Within HSE06@PBE, substitutional Sr on the Ba site (7-fold site) in AlBa3As3 (space group Cmce) (substituted fraction x = 1/12) is found to have a calculated largest gap near E_F of 1.232 eV and a calculated occupied-unoccupied gap of 1.232 eV.
Within HSE06@PBE, Zn3Mg2SeTe4 (space group Cm) is found to have a calculated largest gap near E_F of 1.334 eV and a calculated occupied-unoccupied gap of 1.334 eV.
Within DFT (LDA), a nanosheet of BiScSSeTe is found to have a calculated largest gap near E_F of 0.476 eV and a calculated occupied-unoccupied gap of 0.476 eV.
A neutral H interstitial defect in GeC7 (space group P-43m) (simulation box of 64 atoms) was studied in HSE06@PBE (remark: doubtful), where its calculated largest gap near E_F equals 1.636 eV.
Substitutional Sn on the Al site (site 1 of 2) in Al2InScO6 (space group R3) (substituted fraction x = 1/8) was studied in DFT-PBEsol, where its calculated largest gap near E_F equals 2.851 eV and its calculated occupied-unoccupied gap equals 0.000 eV.
Substitutional Al on the Sn site in ordered Sn0.5Si0.5O2 (space group C222_1) (substituted fraction x = 1/4) was studied in DFT-PBEsol, where its calculated largest gap near E_F equals 3.027 eV and its calculated occupied-unoccupied gap equals 0.064 eV.
Within hybrid DFT (HSE06), ordered Mg0.5Zn0.5O (space group P3m1) is found to have a calculated largest gap near E_F of 3.394 eV and a calculated occupied-unoccupied gap of 3.394 eV. As measured, Mg0.5Zn0.5O (alloy, P63mc) has a band gap of 4.5 eV (film).
Within DFT (LDA), a neutral Pb-on-I antisite (4-fold site) in PbLi4Se2I2 (space group P4/mmm) (simulation box of 36 atoms) (remark: doubtful) is found to have a calculated largest gap near E_F of 0.280 eV.
Substitutional Sn on the Ga site in GaP (space group I-4m2) (biaxial ε_∥ = +2.4% on (001), 25% Sn) was studied in PBEsol+D3(BJ), where its calculated largest gap near E_F equals 1.103 eV and its calculated occupied-unoccupied gap equals 0.000 eV. In experiments on undoped GaP (sphalerite, F-43m), the band gap is 2.24 eV (298 K).
Within DFT (r2SCAN), AlIn3ScN5 (space group R3m) is found to have a calculated largest gap near E_F of 0.828 eV and a calculated occupied-unoccupied gap of 0.828 eV.
A neutral vacancy on the Mg sublattice (site 1 of 3) in ZnCdMg6O8 (space group P4/mmm) (simulation box of 32 atoms) was studied in DFT-PBE (remark: doubtful: the moment doesn't fit the electron count, so bands are partly filled on this k-mesh), where its calculated largest gap near E_F equals 2.163 eV and its calculated occupied-unoccupied gap equals 0.000 eV.
A neutral vacancy on the Sc sublattice (site 4 of 4) in Al2Sc4YN7 (space group Cm) (simulation box of 42 atoms) was studied in RPBE (remark: doubtful: the moment doesn't fit the electron count, so bands are partly filled on this k-mesh), where its calculated largest gap near E_F equals 0.950 eV and its calculated occupied-unoccupied gap equals 0.000 eV.
Within DFT-PBE, substitutional Sb on the S site in a sheet of HfS2 (x_Sb = 12.5%) (remark: doubtful) is found to have a calculated largest gap near E_F of 0.556 eV.
A neutral O vacancy (site 3 of 4) in GeTi2VO8 (space group Cmm2) (24-atom cell) was studied in HSE03 (remark: doubtful), where its calculated largest gap near E_F equals 1.265 eV.
Within DFT-PBE, substitutional O on the N site (site 1 of 4) in Ge3N4 (space group P31c) (substituted fraction x = 1/16) is found to have a calculated largest gap near E_F of 1.630 eV and a calculated occupied-unoccupied gap of 0.000 eV.
Within HSE06@PBE, a neutral P-on-B antisite in GaBP2 (space group R3m) (simulation box of 28 atoms) is found to have a calculated largest gap near E_F of 0.884 eV and a calculated occupied-unoccupied gap of 0.884 eV.